BEEF-vdW run on Ni2In-type GaPtMn (remark: in its own antiferromagnetic order) finished: net spin moment = 0.00 μ_B/atom; vs experimental value: net moment 1.1 μB/atom (saturated by a field of about 0.5 T along c, from 2 to 50 K, by magnetometry, on a single crystal)
revPBE run on rock-salt NbC [Fm-3m] finished: ΔHf = -0.51 eV atom⁻¹; vs experimental value: formation enthalpy -0.729 eV/atom (NaCl type, 298 K)
HSE run on corundum-type Nb2Mg4O9 finished: εs = 13.4; vs experimental value: static permittivity 11 (ceramic, microwave frequency)
vdW-DF-cx run on CaI2 [P-3m1] finished: cell parameter a = 4.436 Å, unit cell dimension c = 6.982 Å; vs experimental value: a = 4.49 Å (CdI2 type)
G0W0@r2SCAN, plus r2SCAN's shift by spin-orbit coupling run on KInTe2O6 [Pnma], with r2SCAN cell and atomic positions finished: theoretical smallest direct gap = 5.02 eV
HSE06+D3 run on phenacite (Be2SiO4) finished: ΔHf = -2.92 eV atom⁻¹; vs experimental value: formation enthalpy -2144.3 kJ/mol (298 K)
HSEsol run on tetragonal VCeO4 [I41/amd] finished: ΔHf = -3.21 eV atom⁻¹
B3LYP run on Cr [Im-3m] finished: C33 = 232 GPa, C44 = 89.3 GPa, C66 = 89.3 GPa; vs experimental value: C44 100.8 GPa (single crystal, 300 K)